CoYC$_2$ (space group Amm2) | PET-OMat-S (machine-learned potential) | volume per atom: 12 Å³/atom
Al$_2$CaSrO$_6$ (space group P4/mmm), -1.5% uniaxial strain along [001] | MACE-MPA-0 (machine-learned potential) | volume per atom: 11 Å³/atom
beta-quartz silica, -4.5% uniaxial strain along [1-100] | non-SCC DFTB (tight binding) | volume per atom: 13 Å³/atom [experiment: unstrained SiO2 (P6222): volume = 13.23 Å³/atom (diffraction)]
Sn$_2$Au$_2$Ag$_3$Pd (space group Pm), -0.5% biaxial strain in the (010) plane | DFT-PBE | volume per atom: 19 Å³/atom
NbTaCN (space group Pm) | DFT-PBEsol | volume per atom: 13 Å³/atom
Sn$_2$Zr$_2$S$_5$Se$_3$ (space group Pm) | rev-vdW-DF2 | volume per atom: 24 Å³/atom
clinoenstatite (magnesium metasilicate) (space group P2$_1$/c), -1.6% biaxial strain in the (010) plane | DFT-PBEsol | volume per atom: 10 Å³/atom [experiment: unstrained MgSiO3 (P21/c): volume = 10.46 Å³/atom (diffraction)]
ReMo$_3$S$_5$Se$_3$ (space group P3m1) | GFN1-xTB (tight binding) (remark: doubtful: it relaxed to a cell whose proportions differ from the given one's by over 8%) | volume per atom: 18 Å³/atom